At the r2SCAN+rVV10 level, monoclinic NaIBr (C2/m) shows an electron effective mass m$_n$* (density of states) of 1.9 m_0, a CB effective density of states at 300 K of 6.3e+19 cm⁻³, an energy separation to the next conduction band of 2.75 eV, a hole effective mass m$_h$* of 1.3 m_0, a m*$_{DOS}$,h of 5.6 m_0 and an effective DOS N$_v$ (T = 300 K) of 3.3e+20 cm⁻³.

At the r²SCAN level, orthorhombic cesium mercury aluminum fluoride (CsHgAlF$_6$) (Imma) shows a bulk modulus B of 42 GPa.

At the r²SCAN level, orthorhombic intermetallic YZn$_{10}$Ga$_2$ (Fmmm) shows a CIELAB lightness L* of 88, an a* value of -1, a CIE 1976 b* coordinate of -1 and a C* of 2.

According to r2SCAN shifted to the HSE06 gap, orthorhombic lead uranium oxide (Pb$_3$UO$_6$) (Pnma) has a long-wavelength limit of the optical refractive index n$_∞$ of 2.26, an ε$_{inf}$ of 5.12, a refractive index at 589 nm of 2.36, a long-wavelength refractive-index anisotropy of 0.092, a birefringence Δn at 589 nm of 0.107 and a ν$_d$ of 18.

At the r2SCAN + spin-orbit coupling level, tetragonal Rb$_2$SeBr$_4$ (I4/mmm) shows a VB spin splitting of 0.00 meV, a linear-in-k valence-band spin-splitting parameter of 0.00 eV Å, a spin splitting Δ$_{CB}$ of 0.00 meV and a spin-splitting strength α in the conduction band of 0.00 eV Å.

At the r²SCAN level, monoclinic lanthanum iridium oxide (La$_5$Ir$_2$O$_{12}$) (C2/m) shows a bulk modulus B of 141 GPa.

At the r²SCAN level, Y2Ni3RhGa4 (P-4m2) shows a shear modulus G of 39.2 GPa, an elastic modulus (E) of 107 GPa, a Poisson's ratio ν of 0.36, a calculated density of 7.48 g/cm^3, a bulk modulus of 127 GPa and a universal anisotropy of 0.59.

According to r2SCAN+U, mullite-type Mn$_2$YO$_5$ has a shear modulus G of 90.3 GPa, an elastic modulus (E) of 231 GPa, a Poisson's ratio ν of 0.28, a calculated density of 5.28 g/cm^3, a bulk modulus of 169 GPa and a universal anisotropy of 0.36.

According to r²SCAN, LaSi10 (P63/mmc) has a CIELAB lightness L* of 86, an a* value of -1, a CIE 1976 b* coordinate of 2 and a C* of 2.

According to r²SCAN, rhombohedral gold tin germanide (Au$_2$SnGe) (R-3m) has a theoretical E$_g$^SOC of 0.00 eV.

According to r2SCAN+rVV10, orthorhombic rubidium sodium lithium telluride (Rb$_2$NaLiTe$_2$) (Ibam) has an electron effective mass m$_n$* (density of states) of 0.25 m_0, a CB effective density of states at 300 K of 3.1e+18 cm⁻³, an energy separation to the next conduction band of 0.60 eV, a hole effective mass m$_h$* of 1.5 m_0, a m*$_{DOS}$,h of 3.2 m_0 and an effective DOS N$_v$ (T = 300 K) of 1.4e+20 cm⁻³.

According to r²SCAN, Rh2Ir (I4/mmm) has an unscreened free-electron (Drude) plasma energy of 9.33 eV, a minimum unscreened plasma energy over polarizations of 8.68 eV, a lowest plasmon energy of 22.46 eV, a quasi-static Q$_{LSPR}$ (−ε$_1$/ε$_2$) at 633 nm of 0.91, a solar absorptance of an opaque sample of 17 % and a luminous transmittance T$_{lum}$ for a 10 nm thin film of 9 %.

According to r2SCAN+rVV10, rhombohedral neodymium nickel bromide (Nd$_7$NiBr$_{12}$) (R-3) has a zz component of the Ni electric-field-gradient tensor in its principal axis system of 0.05 ×10²¹ V/m², an asymmetry parameter of the electric field gradient at Ni of 0.00, a magnitude of the Ni quadrupole coupling constant of 0.196 MHz and a highest Ni NQR frequency of 0.098 MHz.

At the r²SCAN level, monoclinic intermetallic MgRh$_2$Cu (C2/m) shows a D(E$_F$) of 0.68 per eV per atom.

According to r2SCAN+U, monoclinic silver copper scandium fluoride (AgCuScF$_6$) (C2/c) has a mean atoms-in-molecules (AIM) charge on Ag of 0.84 e, a mean atoms-in-molecules (AIM) charge on Cu of 1.43 e, a mean atoms-in-molecules (AIM) charge on Sc of 2.24 e and a mean atoms-in-molecules (AIM) charge on F of -0.75 e.

At the r²SCAN level, monoclinic Fe$_2$P$_3$Se (Pm) shows an elastic constant C$_{46}$ of -3.0 GPa.

At the r²SCAN level, orthorhombic intermetallic La$_2$Zn$_5$Al (Cmcm) shows a bandwidth of hyperbolic dispersion of 0.00 eV and a mean interband ε″ (800–2500 nm) of 43.

According to r2SCAN+U+rVV10, monoclinic V$_6$O$_5$F$_{19}$ (Cm) has a ratio of bulk to shear moduli (K/G) of 1.20, a longitudinal speed of sound of 4.28 km/s, a transverse acoustic velocity of 2.69 km/s, a mean acoustic wave velocity of 2.96 km/s, a θ$_D$ of 386 K and a κ$_{ph}$,min of 1.0 W/m-K.

According to r²SCAN, Ti4Mo2C3Sb3 (C2/c) has a volume per atom of 14.9 Å3/atom.

According to HSE, SbSCl9 (R-3m) has a theoretical smallest direct band-gap energy E$_g$,dir of 3.04 eV, a theoretical E$_g$^SOC of 3.04 eV and a theoretical smallest same-k valence-to-conduction gap with SOC of 3.04 eV.

At the r²SCAN level, zircon dysprosium orthovanadate shows a shear modulus G of 54.6 GPa, an elastic modulus (E) of 146 GPa, a Poisson's ratio ν of 0.33, a calculated density of 5.79 g/cm^3, a bulk modulus of 143 GPa and a universal anisotropy of 2.5. In experiments on it, the bulk modulus is 140 GPa (from the elastic constants).

According to r²SCAN, monoclinic vanadium palladium carbide (V$_3$PdC) (C2/m) has an occupation n_3d per V atom of 3.8, a band center ε_3d − E$_F$ of occupied V states of -2.14 eV, an occupation n_4d per Pd atom of 9.2, a band center ε_4d − E$_F$ of occupied Pd states of -3.61 eV, an occupation n_2p per C atom of 3.3 and a band center ε_2p − E$_F$ of occupied C states of -4.58 eV.

At the r²SCAN level, hexagonal GaTa$_4$C$_2$As (P-6m2) shows an avg. Bader vol. (Ta) of 13.1 Å^3, an avg. Bader vol. (Ga) of 19.3 Å^3, an avg. Bader vol. (C) of 11.5 Å^3 and an avg. Bader vol. (As) of 19.2 Å^3.

At the r²SCAN level, hexagonal intermetallic Ca$_2$TiIr$_3$ (P6$_3$/mmc) shows a DOS at E$_F$ with SOC of 0.80 per eV per atom and an E$_{coh}$ with spin-orbit coupling of 5.32 eV/atom.